Simulation summary

According to r²SCAN, N5Zr4 (space group P2_1/m) has a volume of 12.6 Å³ per atom.
According to r²SCAN+rVV10, Na2Si4O9 (sodium tetrasilicate) (space group P-42_1m) has a volume of 13.8 Å³ per atom.
At the RPBE against the same structure relaxed again level, AgF6V (space group C2/m) (compare: structure) shows an energy in RPBE above the lower structure in its try's report of 0.0 meV per atom.
At the r²SCAN level, LiNb6O11Sc2 (space group P-3m1) shows a formation energy of -2.77 eV per atom.
According to r²SCAN, the Al2CuN4P (103) surface (space group I-42m) has a surface energy of 2.44 J/m².
According to r²SCAN+rVV10, Bi2ZnTe2S2 (space group R-3m) has a volume of 28.4 Å³ per atom.
At the r²SCAN+rVV10 level, InKO2 (space group R-3m) shows a bulk modulus of 105 GPa.
According to r²SCAN, Bi2RhRu2Ti4 (space group I4/mmm) has a volume of 18.7 Å³ per atom.
At the r²SCAN+U+rVV10 level, the CuH4MgO4 (001) surface (space group P2_1/c) shows a surface energy of 0.45 J/m².
According to the study of a defect in DD-RSH-CAM (with r²SCAN+rVV10's lattice and size correction), interstitial H in Ga2In4Mg5O24P4 (space group C2/m) has an interstitial hydrogen's donor level below the conduction-band bottom, by DD-RSH-CAM of 0.76 eV, a defect's acceptor level by DD-RSH-CAM, above the valence-band top of 6.03 eV, a defect's deepest level by DD-RSH-CAM, from the nearer band edge of 0.76 eV and a formation energy of interstitial H⁺ at the valence-band top, from H2 gas, by DD-RSH-CAM of -4.32 eV.
At the r²SCAN level, MgPd2Sb (space group Fm-3m) shows a net magnetic moment of 0.00 μB per atom.
Measurements on ScVO4 (I41/amd) find a volume of 11.72 Å³/atom (diffraction). According to r²SCAN, ScVO4 (scandium vanadate) (space group P2/c) has a volume of 10.2 Å³ per atom.
According to r²SCAN, Cu4AgAu3 (space group I4/mmm) has a volume of 14.5 Å³ per atom.
At the HSE06 level, Mo3Na2Te4 (space group P-1) shows a calculated least direct gap of 1.36 eV and a calculated band gap with spin-orbit coupling of 1.25 eV.
According to r²SCAN, M-yttrium tantalate (space group C2/c) has a bulk modulus of 163 GPa.
According to r²SCAN, La3LiO12Sb2SrZn (space group Pc) has a formation energy of -2.71 eV per atom.
According to HSE06, CuPt-ordered AsGa2P has a volume of 21.6 Å³ per atom.
At the HSE06 level, CsO5TaTi (space group Pnma) shows a formation energy of -2.88 eV per atom.
At the r²SCAN+U level, Ba3CoTa2O9 (space group P-3m1) shows a calculated band gap of 2.90 eV.
According to r²SCAN, the Ga2Os (311) surface (space group Fddd) has a surface energy of 1.76 J/m².
At the r²SCAN level, CaOs2Si2 (space group I4/mmm) shows a shear modulus of 80 GPa and a Young's modulus of 202 GPa.
According to r²SCAN+rVV10, Ag3Cl4 (space group R-3m) (remark: the magnetic order is undecided) has a net magnetic moment of 0.09 μB per atom.
At the RPBE level, the InRu2Y2 (201) surface (space group P4/mbm) shows an adsorption energy of whole N2 in RPBE of -1.08 eV.
At the r²SCAN level, MgBeSi2P4 (space group I-4) shows a binding energy of a hydrogen-like donor of 54.1 meV, an orbital radius of a hydrogen-like donor of 13.0 Å and a static permittivity that screens a point charge of 10.2.
According to r²SCAN, rhombohedral samarium aluminate (remark: 4f moments left out) has a net magnetic moment of 0.00 μB per atom.
At the r²SCAN+U ΔSCF, scaled to measurement level, AcCa2I4P (space group P3m1) shows an estimated energy of Ce³⁺'s lowest 4f-5d absorption of 2.43 eV.
According to r²SCAN, Fe4Ni5P4 (space group I4/m) has a bulk modulus of 106 GPa.
At the r²SCAN+rVV10 level, Cd2F5H4N (space group P2_1/m) shows a bulk modulus of 72 GPa.
At the r²SCAN+U+rVV10 level, the Cu3O4 (102) surface (space group P-1) shows an ionization potential of 6.10 eV.
According to r²SCAN, BaSc2HfInCO (space group P4/nmm) has a net magnetic moment of 0.00 μB per atom.
At the r²SCAN level, HfMg3N6O3Ti5 (space group I4mm) shows a surface energy of the lowest termination of the easiest face of 1.33 J/m² and a work function of the lowest termination of the easiest face of 2.22 eV.
At the r²SCAN level, CoHf2Pb (space group P4/nmm) shows a density of 12.29 g/cm³, a cohesive energy of 5.20 eV/atom and a states at Fermi level of 0.522 per eV per atom.